When the (001) facet of WAl (space group No. 227) (film 10.9 angstroms in thickness) is calculated with DFT-PBEsol (remark: doubtful), the mean density of states in a window of roughly ±0.2 eV centred on E_F is 0.570 states/eV per atom.
We ran DFT-r2SCAN on the (010) facet of Ti2TaNbO8 (space group No. 71) (film 9.9 angstroms in thickness) and found that its E_surf is 1.05 J/m².
When the (010) facet of In2ZrF6 (space group No. 12) (film 15.5 angstroms in thickness) is calculated with DFT-HSE06, the calculated band gap is 4.02 eV.
We ran DFT-HSE06 on the (110) facet of pyrite-type ZnO2 (film 5.2 angstroms in thickness) and found that its calculated band gap is 2.77 eV. Experimentally, ZnO2 (Pa-3) has a band gap of 4.6 eV (nanostructure, optical absorption).
When a nanosheet of MoReS3Se (space group No. 10) (3 layers thick) is calculated with rVV10 (remark: doubtful), the work function is 4.79 eV.
When the (001) surface of LaSeO3F (space group P21/m) (13.4 Å film) is calculated with HISS, the ionization potential is 6.63 eV.
We ran optB88-vdW on the (100) facet of LaTiIr2Ga (space group No. 119) (film 6.1 angstroms in thickness) (remark: doubtful: it includes the strain energy of another functional's geometry) and found that its E_surf is 1.76 J/m².
When HgMg2Te2Se (space group No. 156) is calculated with DFT-r2SCAN, the calculated band gap is 0.66 eV.
When the (100) facet of WAlO4 (space group No. 65) (film 6.3 angstroms in thickness) is calculated with r2SCAN+SOC, the work function is 7.05 eV.
We ran GAM on the (0001) facet of Mg4Pt3 (space group No. 166) (film 21.2 angstroms in thickness) and found that its work function is 3.31 eV.
When the (010) surface of Zr3Zn4In2 (space group C2/m) (8.8 Å film) is calculated with DFT-HSE06, the calculated band gap is 0.00 eV.
We ran DFT-PBEsol on B4P2AsSb (space group No. 8) and found that its V/N is 13.5 Å^3/atom.
We ran DFT (LDA) on a neutral missing Al atom (site 3 of 3) in AgAl6 (space group No. 139) (supercell size: 35 atoms) and found that its mean density of states in a window of roughly ±0.4 eV centred on E_F is 0.332 states/eV per atom.
When V4Ni5 (space group No. 139) is calculated with DFT-r2SCAN, the mean density of states in a window of roughly ±0.4 eV centred on E_F is 1.135 states/eV per atom.
We ran SevenNet-0 (machine-learned potential) on a neutral missing Ca atom (14-fold site) in Ca2PdAu3In2 (space group No. 156) (32 atoms per supercell, pure elements as reference) and found that its E_form is 2.51 eV.
When the (010) facet of CuAlSTe (space group No. 9) (film 4.0 angstroms in thickness) is calculated with HSE03, the calculated minimum direct band gap is 3.046 eV.